DFT results

rhombohedral Ti$_4$C$_3$N (11$\bar{2}$0) surface (R$\bar{3}$m, No. 166), film thickness 7.6 Å / BLYP (remark: doubtful: it includes the strain energy of another functional's geometry) / γ$_{surf}$ 3.01 J/m^2
PtGe2 (Pnnm), neutral Pt vacancy, 24-atom cell, Ge-rich / WC (remark: doubtful: it includes the strain energy of another functional's geometry) / formation enthalpy 1.24 eV
zircon-type calcium chromate (110) surface, film thickness 10.4 Å / PBE (remark: doubtful) / average distance from each atom to its closest neighbor 1.772 Å / separation of the film's two opposite outermost atomic planes 9.719 Å / shortest nearest-neighbor distance 1.639 Å
monoclinic Ga$_2$Ge$_2$O$_7$ (001) surface (C2/c, No. 15), film thickness 13.9 Å / LDA / ionization potential (IP) 7.58 eV
tetragonal tungsten digermanide (I4/mmm, No. 139) / PBEsol / calculated band gap 0.00 eV
hexagonal Cs$_6$Y$_2$ScAs$_3$Se$_3$ (P$\bar{6}$2m, No. 189) / PBEsol / E$_{mix}$ (ref. Cs$_2$YAsSe and Cs$_2$ScAsSe, both P$\bar{6}$m2) -2.050 meV per atom
tetragonal hafnium germanate (I4$_1$/a, No. 88), neutral Hf vacancy, 24 atoms/cell / LDA / calculated largest gap near E$_F$ 3.406 eV / calculated energy of the lowest unoccupied state relative to the highest occupied state 3.406 eV
tetragonal Hf$_2$SnSiO$_8$ (I$\bar{4}$m2, No. 119), neutral Hf vacancy (8-fold site), 24 atoms/cell / PBE0@PBE (remark: doubtful) / calculated largest gap near E$_F$ 3.781 eV
trigonal ordered Cd$_{0.5}$Mg$_{0.5}$Te (11$\bar{2}$0) surface (P3m1, No. 156), film thickness 11.4 Å / PBEsol / γ$_{surf}$ 0.29 J/m^2
In, (001) film, about 13 Å thick, with W for the outermost In / PBE / average distance from each atom to its closest neighbor 2.791 Å / distance between the outermost atomic planes 9.986 Å / first-neighbor distance from a substitutional site to the film's host atoms 2.695 Å
Sc3GaBAlN6 (Cm) / PBEsol / mean atomic volume 11.5 Å³/atom
In2MoO6 (P42/mnm), (001) surface, 4.8 Å film / r2SCAN / γ$_{surf}$ 1.60 J/m^2
WMoS4 (Pmma) / PET-OMat-S+D3(BJ) (machine-learned potential) / formation enthalpy -0.98 eV/atom
Si2CGe (Pmn21), (100) surface, 12.4 Å film / PBE / γ$_{surf}$ 1.24 J/m^2
cubic Li$_2$AuGa (110) surface (F$\bar{4}$3m, No. 216), film thickness 10.9 Å / r2SCAN+SOC / work function 3.87 eV
tetragonal LaScTe (100) surface (P4/nmm, No. 129), film thickness 6.7 Å / r2SCAN / calculated band gap 0.00 eV
tetragonal diiron arsenide (001) surface (P4/nmm, No. 129), film thickness 11.6 Å / revPBE (remark: doubtful: it includes the strain energy of another functional's geometry) / γ$_{surf}$ 0.63 J/m^2
Li3PS4 (I-42m), (100) surface, 5.6 Å film / HSE06@PBE / calculated minimum direct band gap 3.820 eV
tetragonal HfTi$_2$N$_3$ (I4/mmm, No. 139), neutral Hf vacancy, 30 atoms/cell / PBEsol / average nearest-neighbor outward relaxation at the defect site 0.076 Å / maximum host-atom displacement Δr$_{max}$ 0.128 Å
orthorhombic Ga$_2$AlPAs$_2$ (Imm2, No. 44), neutral P vacancy, 30 atoms/cell / PBE (remark: doubtful) / net spin magnetic moment per cell 0.328 μ_B / maximum atom-resolved spin moment 0.039 μ_B
MoSi2-type Au$_2$Al (001) surface, film thickness 8.7 Å / r2SCAN / mean density of states in a window of roughly ±0.2 eV centred on E$_F$ 0.319 states/eV per atom
Mg2GaAl3O8 (R-3m), Co substituting for Al, 1 in 6 / PBE (remark: doubtful: it includes the strain energy of another functional's geometry) / ΔE$_{sub}$ 5.09 eV
monoclinic Ga$_{10}$Sb$_7$PAs$_2$ (Pm, No. 6) / PBEsol / formation enthalpy -0.15 eV/atom
molybdenum trioxide-II / rev-vdW-DF2 / mean atomic volume 12.8 Å³/atom; vs expt.: MoO3 (Pnma): volume 12.69 Å³/atom (diffraction)